DFT results

Formula	Space group	System	Functional	Remark	Result	observed
AuCaBa6	I4/mmm, #139	-	r2SCAN+rVV10	-	density of states within about 0.2 eV of the Fermi level 1.210 states/eV per atom	-
ordered Hf0.25Zr0.5Ti0.25O2	C222, #21	-	DFT (PBEsol)	without LO-TO splitting	top optical phonon 812 cm-1	-
B-tantalum pentoxide	-	+1% (100) biaxial strain	BEEF-vdW	doubtful	hole mass (harmonic mean over directions) 4.372 m_e	-
Fe5ZrMn4	P4/mmm, #123	at 6 GPa	WC	-	net moment 1.37 μB/atom	-
pyrite-type lead dioxide	Pa-3, #205	[111] axis strained uniaxially by +2%	DFT (PBEsol)	-	volume 12.9 Å³/atom	unstrained PbO2 (P42/mnm): volume = 13.87 Å³/atom (diffraction)
C11b niobium disilicide	-	-	DFT (PBEsol)	-	longitudinal speed of sound in a polycrystal 8.016 km/s; transverse speed of sound in a polycrystal 4.923 km/s; elastic Debye temperature 663.6 K	NbSi2 (P6222): Debye temperature = 688 K (from elastic constants, resonant ultrasound)
AlErH6	R-3m, #166	-	DFT (PBEsol)	-	energy of formation -0.31 eV/atom	-
Sn4Pd	Ccce, #68	[100] axis strained uniaxially by +2%	PET-MAD-S 1.6 (machine-learned potential)	-	volume 24.4 Å³/atom	unstrained Sn4Pd (Ccce): volume = 23.55 Å³/atom (diffraction)
Ba3SiI2	Immm, #71	-	r2SCAN meta-GGA	-	energy of formation -1.40 eV/atom	-
Ag7Ir	Fm-3m, #225	-	r2SCAN meta-GGA	-	energy of formation 0.16 eV/atom	-
Ti6CoPt	I4/mmm	-	r2SCAN meta-GGA	-	density of states within about 0.2 eV of the Fermi level 1.156 states/eV per atom	-
NaCrS2	P-3m1	-	r2SCAN meta-GGA	-	calculated band gap 1.77 eV	-
CuUBa2O6	I4/m, #87	-	AK13	-	calculated band gap 0.97 eV	-
TaCrN2	Cm, #8	-	TM	-	density of states within about 0.4 eV of the Fermi level 0.180 states/eV per atom; largest spin moment on one atom 2.437 μB	-
GaCu2AgTe4	I-42m, #121	-	MACE-MPA-0 (machine-learned potential)	-	bulk modulus 43 GPa	-
Ge3Sn4	P-3m1, #164	-	r2SCAN meta-GGA	-	volume 24.7 Å³/atom	-